Simulation summary

| formula | space group | system | functional | remark | result | expt. |
|---|---|---|---|---|---|---|
| Al6P3AsSb2 | P3m1 | Ge_Al (site 4 of 6), 1 in every 18 substituted | r²SCAN | doubtful | net spin magnetic moment per cell 0.334 Bohr magnetons; highest spin moment of any atom 0.038 Bohr magnetons | - |
| spinel magnesium orthogermanate | - | - | rigid-ion Morse (force field) | - | mean atomic volume 10.4 Å³/atom | volume 10.01 Å³/atom (diffraction) |
| Ta3V2C5 (100) | C2/m | t_film = 17.7 Å | r²SCAN | - | mean density of states in a window of roughly ±0.2 eV centred on E_F 0.321 states/eV per atom | - |
| SnTe2 | Pa-3 | (110) surface, 10.6 Å film | r²SCAN | - | calculated E_gap 0.61 eV | - |
| InGaS2 | C2/c | (010) surface, 11.9 Å film | MGGAC | - | IP 5.74 eV | - |
| SrPd4In | F-43m | Sr_In×, periodic cell with 24 atoms | r²SCAN | - | mean density of states in a window of roughly ±0.4 eV centred on E_F 0.415 states/eV per atom | - |
| Ta2BSe2 | R-3m | 2D sheet, number of layers: 3 | HSE06+D3(BJ) | - | calculated E_gap 0.00 eV | - |
| Ca3Ag3As2Sb (10-10) | P-62m | t_film = 18.7 Å | PBEsol+D3(BJ) | doubtful: it includes the strain energy of another functional's geometry | surface energy γ 1.39 J/m2 | - |
| SrPt2GaAl | I-4m2 | (100) surface, 6.3 Å film | HSE06 | - | calculated E_gap 0.00 eV | - |
| TaNbMo2Co10Al2 | Imm2 | - | r2SCAN+rVV10 | - | mean atomic volume 11.8 Å³/atom | - |
| K2CdPbO4 | P2/m | Xe_i×, 32-atom cell, μ_i = μ_i(pure element) | SevenNet-0 (machine-learned potential) | - | E_f 5.96 eV | - |
| Ba2In6Sn (10-10) | P-3m1 | t_film = 11.7 Å | HSE06 | doubtful | mean density of states in a window of roughly ±0.2 eV centred on E_F 0.440 states/eV per atom | - |
| RuPtNiAl3 | P4mm | Zn substituting for Pt, 1 in 4 | r²SCAN | - | lattice parameter along the a axis 3.031 Å; unit cell dimension c 8.579 Å; average distance from the impurity site to the 14 nearest atoms 2.793 Å; per-atom volume change ΔV/V_0 0.079 % | - |
| CaTaN2 | R-3m | - | PET-MAD-S 1.6 (machine-learned potential) | - | heat of formation -1.46 eV atom⁻¹ | formation enthalpy -643.7 kJ/mol (powder, high-temperature oxide melt drop solution calorimetry) |
| Ti2Pt2Se7Te | Pm | - | r2SCAN+rVV10 | - | lattice parameter along the a axis 6.378 Å; unit-cell edge length b 3.685 Å; unit cell dimension c 11.53 Å | - |
| BaInCrF6 | P3m1 | Zn_In, 1 in every 6 substituted | r²SCAN | - | lattice parameter along the a axis 5.746 Å; unit cell dimension c 4.677 Å; per-atom volume change ΔV/V_0 0.015 % | - |
| MnAgIn2Te4 | I-42m | Fe substituting for Mn, 1 in 4 | HSE06 | - | net spin magnetic moment per cell 15.75 Bohr magnetons; highest spin moment of any atom 4.561 Bohr magnetons | - |
| ZnAl | P4/mmm | Cu_Zn, 1 in every 16 substituted | r²SCAN | doubtful | energy of substitution -0.34 eV | - |
| In7GaTe3Se5 | P3m1 | neutral In vacancy (site 1 of 7), 48-atom cell | LDA | doubtful | net spin magnetic moment per cell 0.330 Bohr magnetons; highest spin moment of any atom 0.049 Bohr magnetons | - |
| YbFeGe (010) | C2/m | t_film = 4.1 Å | PBEsol | doubtful | mean density of states in a window of roughly ±0.2 eV centred on E_F 2.192 states/eV per atom; spin polarisation of the electronic states near the Fermi level -47.10 %; highest spin moment of any atom 1.635 Bohr magnetons | - |
| strontium polonide (SrPo) | Fm-3m | (001)-oriented surface, t_film = 13.5 Å | v2-sregTM | - | IP 4.54 eV | - |
| trigonal lanthanum fluoride | - | Br_F (next to 8 F and 4 La), 1 in every 18 substituted | HSE06 | - | calculated maximum bandgap in the neighbourhood of the Fermi energy 7.411 eV; calculated HOMO-LUMO energy gap ΔE_HL 7.411 eV | undoped LaF3 (P-3c1): band gap 9.7 eV |
| BaGa3Al (100) | I4mm | t_film = 6.8 Å | N12 | - | electron work function 3.27 eV | - |
| Na2TlNbO4 (100) | I-42m | t_film = 5.9 Å | MACE-MPA-0 (machine-learned potential) | - | surface energy γ 0.39 J/m2 | - |